Computed values

## ordered In₀.₅Al₀.₅As (space group No. 156), +3.6% uniaxial strain along [0001], other dimensions held
DFT (PBEsol) results
mean NN distance: 2.550 Å
shortest Al–neighbor distance in the first coordination shell: 2.513 Å
distance from Al to its farthest first-shell neighbor: 2.533 Å

## Cu2 Ni1 Sn1 (space group No. 63), +1% biaxial strain in the (001) plane, other dimensions held
DFT (PBE) results
calculated electronic band gap: 0.00 eV

## ordered PbZr₀.₅Hf₀.₅Se₃ (space group No. 8)
DFT (PBEsol) results
formation energy per atom: -0.80 eV/atom

## 3C-metallic silver
DFT (PBEsol) results
length of lattice vector a: 4.055 Å
calculated density: 10.74 g/cc
mean NN distance: 2.867 Å
observed: a = 4.092 Å (polycrystal, X-ray diffraction), density 10.49 g/cm³ (at STP)

## wurtzite zinc monoxide (space group No. 186)
DFT (PBE) results
bulk modulus B0: 127 GPa
observed: bulk modulus 139.4 GPa (adiabatic)

## AlGa3Sb4 (space group P3m1), at 4 GPa
r2SCAN0 results
calculated electronic band gap: 1.82 eV

## I1 Pd1 Pt1 Sb1 (space group No. 156)
DFT (PBE) results
remark: doubtful: it relaxed to a cell whose proportions differ from the given one's by over 8%
calculated electronic band gap: 0.00 eV

## PtO (space group P42/mmc)
AM05 results
remark: without LO-TO splitting
highest Γ-point phonon frequency: 636 1/cm
observed: highest zone-centre phonon 657 cm⁻¹ (B1g, highest of Raman-active modes only, Raman scattering)

## La2 Li1 Ni1 Sb4 (space group No. 115), +2% biaxial strain in the (100) plane
DFT (PBE) results
c-axis lattice parameter: 10.32 Å
calculated density: 6.677 g/cc
mean NN distance: 2.931 Å
shortest Ni–neighbor distance in the first coordination shell: 2.618 Å
distance from Ni to its farthest first-shell neighbor: 2.654 Å
strain component in the direction normal to (100): -1.341 %

## alpha-zirconium, -2.4% biaxial strain in the (0001) plane
ADP (force field) results
remark: without LO-TO splitting
highest Γ-point phonon frequency: 175 1/cm

## B6 Co21 Pt2 (space group No. 225)
MACE-MPA-0 (machine-learned potential) results
lowest optical phonon frequency at Γ (imaginary shown as negative): 65.90 1/cm

## Ti4Pt3NiGe4 (space group R3m)
PET-OMat-S (machine-learned potential) results
elastic constant C44: 55.01 GPa
Poisson's ratio (Voigt–Reuss–Hill average): 0.321
longitudinal wave velocity of the polycrystalline aggregate: 5.029 km s⁻¹
polycrystalline transverse sound velocity: 2.584 km s⁻¹
θD from the mean sound velocity: 333.5 K

## W₂N (ditungsten nitride) (space group No. 136)
DFT (PBE) results
V/N: 12.6 A^3/atom

## CoTe (space group P63/mmc), at 2 GPa
DFT (PBEsol) results
length of lattice vector a: 3.829 Å
c-axis lattice parameter: 5.175 Å
calculated density: 9.430 g/cc
mean NN distance: 2.561 Å
average distance from the Te site to its 6 nearest neighbors: 2.561 Å
observed: CoTe (NiAs type, P63/mmc) at ambient pressure: a = 3.886, c = 5.36 Å; CoTe (hexagonal, P63/mmc) at ambient pressure: density 8.8 g/cm³ (298 K)

## O4 Sn1 Ti1 (space group No. 30), -0.8% uniaxial strain along [010]
DFT (PBE) results
E_strained − E_unstrained: 0.455 meV per atom
uniaxial stress (tension positive): -1.275 GPa

## SiSn (space group Fm-3m), -0.75% biaxial strain in the (001) plane
MACE-MPA-0 (machine-learned potential) results
lowest optical phonon frequency at Γ (imaginary shown as negative): 164.8 1/cm

## As2 Cu1 O8 Zn2 (space group No. 2), +0.75% biaxial strain in the (010) plane
MACE-MPA-0 (machine-learned potential) results
V/N: 12.9 A^3/atom
observed: unstrained As2 Cu1 O8 Zn2 (P-1): volume 12.04 Å³/atom (diffraction)

## Ge1 S1 Se1 (space group No. 156)
DFT (LDA) results
remark: without LO-TO splitting
highest Γ-point phonon frequency: 349 1/cm

## SbBP2 (space group P-3m1)
rev-vdW-DF2 results
V/N: 17.6 A^3/atom

## CaZnO2 (space group R-3m), R-3m order with 38% unlike pairs
DFT (PBEsol) results
V/N: 11.4 A^3/atom

## O4 Sc2 Zn1 (space group No. 227), -2% biaxial strain in the (001) plane
PET-OMAD-S (machine-learned potential) results
V/N: 11.5 A^3/atom

## cubic SrF2 (space group Fm-3m), -1% biaxial strain in the (110) plane
DFT (LDA) results
lowest optical phonon frequency at Γ (imaginary shown as negative): 239.1 1/cm

## Ta1 V2 W3 (space group No. 65), +1.5% uniaxial strain along [100]
PET-OMat-S (machine-learned potential) results
V/N: 15.7 A^3/atom

## ordered Hf₀.₅Zr₀.₅O₂ (space group No. 88), +0.5% uniaxial strain along [001]
DFT (PBE) results
E_strained − E_unstrained: 0.146 meV per atom
uniaxial stress (tension positive): 1.230 GPa

## Ag1 Cd1 Cu1 (space group No. 74), -1.5% uniaxial strain along [001]
PET-OMat-S (machine-learned potential) results
E_strained − E_unstrained: 0.460 meV per atom
uniaxial stress (tension positive): -0.596 GPa

## Pb3 S1 Se2 (space group No. 71)
DFT (r2SCAN) results
formation energy per atom: -0.68 eV/atom

## Re2S3Se, sheet
DFT (PBEsol) results
formation energy per atom: -0.40 eV/atom

## ordered W₀.₇₅Mo₀.₂₅Si₂ (space group No. 10), -2.4% biaxial strain in the (010) plane
MACE-MPA-0 (machine-learned potential) results
E_strained − E_unstrained: 36.01 meV per atom
direction-averaged in-plane stress σip (positive for tension): -18.53 GPa

## Cd1 Pb1 Te2 (space group No. 166), -0.5% biaxial strain in the (0001) plane
DFT (PBEsol) results
remark: doubtful
near-Fermi-level density of states (DOS, window half-width ≈ 0.2 eV): 0.109 states/eV per atom

## Pb4Zr2Sb2O13 (space group Imm2), -3.6% uniaxial strain along [100], other dimensions held
rSCAN results
calculated electronic band gap: 1.84 eV

## 24R-carborundum, -1.2% uniaxial strain along [1-100]
non-SCC DFTB (tight binding) results
V/N: 10.4 A^3/atom
observed: unstrained SiC (24-layer polytype, R3m): volume 10.37 Å³/atom (diffraction)

## cubic perovskite KSnI3 (space group Pm-3m)
DFT (PBEsol) results
remark: doubtful: the gap is so narrow that the bands may be crossed or inverted
calculated smallest direct gap: 0.025 eV